Calculated properties

We ran rVV10 on Ga5Al3N7As (space group P3m1) and found that its heat of formation is -0.8 eV atom⁻¹. When Ir3PtAl4 (space group R-3m) is calculated with TM, the heat of formation is -0.9 eV atom⁻¹. When Rb2Zn2PAs (space group P3m1) is calculated with HSE06 hybrid DFT, the calculated lowest direct bandgap is 0.615 eV. Experimentally, C2N4O4S3 (C2/c) has b = 8.436 Å (single crystal, 293 K, single-crystal X-ray diffraction, on the paper's own axes). When C2N4O4S3 (space group C2/c) (biaxially strained by -3% in the (001) plane) is calculated with HSE06+D3, the lattice parameter a is 13.96 Å, the lattice parameter b is 8.199 Å, the c lattice constant is 8.599 Å, the D_calc is 2.034 g/cm3, the average nearest-neighbor distance is 1.370 Å and the distance from nitrogen to the closest atom in its first coordination shell is 1.218 Å. We ran DFT (PBEsol) on LiSb3O4F2 (space group Amm2) and found that its lowest zone-center optical phonon frequency (negative if imaginary) is -108.9 cm^-1, its average electronic part of the relative permittivity is 4.250 and its long-wavelength index of refraction (isotropic average) is 2.062. When Sb2As2Te3 (space group Pm) is calculated with rev-vdW-DF2, the density of states N(E) averaged over approximately EF ± 0.4 eV is 0.187 states/eV per atom. We ran r²SCAN+rVV10 on Fe3Co3Pt4 (space group P3m1) (remark: doubtful: it includes the strain energy of another functional's geometry) and found that its heat of formation is 0.0 eV atom⁻¹. We ran DFT (PBEsol) on Ti2MnPt2CuAl2 (space group P-4m2) and found that its elastic stiffness constant C33 is 230.5 GPa, its elastic stiffness constant C44 is 107.4 GPa, its Poisson's ratio (Hill) is 0.340, its polycrystalline longitudinal sound velocity is 5.372 km s⁻¹, its vt (polycrystal) is 2.643 km s⁻¹ and its Debye temperature ΘD from the average sound velocity is 368.7 K.